zirconium silicate [No. 36]; rigid-ion Morse (force field); volume: 24.4 Å³/atom; vs observed: ZrSiO4 (I41/amd): volume 10.86 Å³/atom (diffraction)
beta-AuCd, (110)-plane biaxial strain: +1%, cell clamped out of plane; DFT (LDA); density of states within about 0.2 eV of the Fermi level: 0.235 states/eV per atom; mean Fermi velocity: 15.53 10⁵ m/s; energy relative to the unstrained cell: 3.057 meV/atom; mean in-plane stress, positive in tension: 3.019 GPa
Sn2SSe [No. 166]; SevenNet-l3i5 (machine-learned potential); volume: 26.3 Å³/atom
ScB5N6 [No. 155], pressurized to 0.5 GPa; DFT (LDA) (remark: doubtful); hole mass (harmonic mean over directions): 2.163 m_e
tin germanide SnGe [No. 156]; PET-OMat-S (machine-learned potential); bulk modulus: 42 GPa
L11 PtPd, -2% (0001) biaxial strain; DFT-PBEsol; volume: 14.5 Å³/atom
Mg-Au-Al compound MgAu2Al [No. 194], -2% [0001] uniaxial strain; DFT-PBE; uniaxial stress, positive in tension: -3.130 GPa
iridium platinum palladium silicide Ir2PtPdSi4 [No. 6], +1.6% (001) biaxial strain; DFT-PBEsol; volume: 14.7 Å³/atom